Calculated properties

Compound  Space group  Theory  Remark  Result  lab value
Al3Cr  I4/mmm, tetragonal  r²SCAN  -  max. atomic moment 2.74 μB; μ_0M_s 0.00 T; absolute value of the spin polarization at E_F 0.00 %; energy by which FM order is favored over the best competing order -198.4 meV per magnetic atom  -
BiNi2Mn  C2/m, monoclinic  r2SCAN+rVV10  -  max. atomic moment 3.79 μB; μ_0M_s 0.46 T; absolute value of the spin polarization at E_F 24 %; energy by which FM order is favored over the best competing order -37 meV per magnetic atom  -
BaNi2TiO6  I4/mcm  r2SCAN+U  the magnetic order is undecided  max. atomic moment 1.11 μB; μ_0M_s 0.18 T; absolute value of the spin polarization at E_F 29 %; energy by which FM order is favored over the best competing order 2 meV per magnetic atom  -
HfMn3SrN5  Cmcm, orthorhombic  r²SCAN  -  max. atomic moment 3.47 μB; μ_0M_s 0.00 T; absolute value of the spin polarization at E_F 0.00 %; energy by which FM order is favored over the best competing order -93 meV per magnetic atom  -
Mn5Si3B  P63/mcm  r²SCAN  -  max. atomic moment 2.64 μB; μ_0M_s 1.42 T; absolute value of the spin polarization at E_F 10 %; energy by which FM order is favored over the best competing order 108 meV per magnetic atom  -
TiPtEuTe5  Cmc2_1, orthorhombic  r²SCAN  the magnetic order is undecided  max. atomic moment 6.80 μB; μ_0M_s 0.36 T; absolute value of the spin polarization at E_F 82 %; energy by which FM order is favored over the best competing order 4 meV per magnetic atom  -
VSnAs2  P63/mmc  r2SCAN+rVV10  the magnetic order is undecided  max. atomic moment 0.87 μB; μ_0M_s 0.00 T; absolute value of the spin polarization at E_F 0.00 %; energy by which FM order is favored over the best competing order -3 meV per magnetic atom  -
AuMnSr2Te2F3  R-3m, rhombohedral  r2SCAN+rVV10  -  max. atomic moment 4.26 μB; μ_0M_s 0.00 T; energy by which FM order is favored over the best competing order -109 meV per magnetic atom  -
Cr7Ge  R-3m, rhombohedral  r²SCAN  -  max. atomic moment 2.82 μB; μ_0M_s 0.22 T; absolute value of the spin polarization at E_F 93 %  -
Heusler TiCo2Si  -  r²SCAN  -  max. atomic moment 1.17 μB; μ_0M_s 0.50 T; absolute value of the spin polarization at E_F 100 %; energy by which FM order is favored over the best competing order 144 meV per magnetic atom  saturation moment per atom 0.49 μB (L2_1 Heusler, 5 K, SQUID magnetometry)
NiPd3Cu2  P-3m1  GGA-PBEsol  -  max. atomic moment 0.82 μB; μ_0M_s 0.20 T; absolute value of the spin polarization at E_F 67 %; energy by which FM order is favored over the best competing order 14 meV per magnetic atom  -
Mn13Pd7Ga  C2  r²SCAN  the magnetic order is undecided  max. atomic moment 3.97 μB; μ_0M_s 0.14 T; absolute value of the spin polarization at E_F 0.00 %; energy by which FM order is favored over the best competing order -282 meV per magnetic atom  -
Fe2MnTi3N  Fd-3m, cubic  GGA-PBEsol  -  max. atomic moment 0.78 μB; μ_0M_s 0.25 T; absolute value of the spin polarization at E_F 19 %; energy by which FM order is favored over the best competing order 12 meV per magnetic atom  -
Sc4B3Bi  P-1  r²SCAN  the magnetic order is undecided  max. atomic moment 0.16 μB; μ_0M_s 0.00 T; absolute value of the spin polarization at E_F 0.00 %  -
FePO4  P-1, triclinic  r2SCAN+U  -  max. atomic moment 3.38 μB; μ_0M_s 0.00 T; energy by which FM order is favored over the best competing order -3 meV per magnetic atom  FePO4 (Pnma): ordered moment 4.15 μB (for Fe, at 2 K, by neutron diffraction, on a powder)
Ru2ZrO6  P4_2/mnm, tetragonal  r²SCAN  -  max. atomic moment 1.00 μB; μ_0M_s 0.00 T; energy by which FM order is favored over the best competing order -163 meV per magnetic atom  -
CaLa2Fe3Ru3Si6  I-4m2  r²SCAN  -  max. atomic moment 2.46 μB; μ_0M_s 0.00 T; absolute value of the spin polarization at E_F 0.00 %; energy by which FM order is favored over the best competing order -53 meV per magnetic atom  -
Zn3CrP4  Pca2_1, orthorhombic  r2SCAN+rVV10  -  max. atomic moment 2.76 μB; μ_0M_s 0.00 T; absolute value of the spin polarization at E_F 0.00 %; energy by which FM order is favored over the best competing order -122 meV per magnetic atom  -
SrMnO2  Pnma  r2SCAN+U  -  max. atomic moment 4.06 μB; μ_0M_s 0.00 T; energy by which FM order is favored over the best competing order -80.8 meV per magnetic atom  -
NiSrN  Cmcm, orthorhombic  r²SCAN  -  max. atomic moment 0.48 μB; μ_0M_s 0.00 T; energy by which FM order is favored over the best competing order -22 meV per magnetic atom  -
Na6Co2O5  P42/mnm  r2SCAN+U  -  max. atomic moment 2.31 μB; μ_0M_s 0.00 T; energy by which FM order is favored over the best competing order -81 meV per magnetic atom  -
PdCu2GeO5  P-1, triclinic  r2SCAN+U  -  max. atomic moment 0.66 μB; μ_0M_s 0.00 T; energy by which FM order is favored over the best competing order -24 meV per magnetic atom  -
HfY2Si  P4/nmm, tetragonal  r²SCAN  the magnetic order is undecided  max. atomic moment 0.16 μB; μ_0M_s 0.00 T; absolute value of the spin polarization at E_F 0.00 %; energy by which FM order is favored over the best competing order -2 meV per magnetic atom  -
ZrGdO4  P-1, triclinic  r²SCAN  the magnetic order is undecided  max. atomic moment 6.87 μB; μ_0M_s 0.17 T; energy by which FM order is favored over the best competing order -6 meV per magnetic atom  -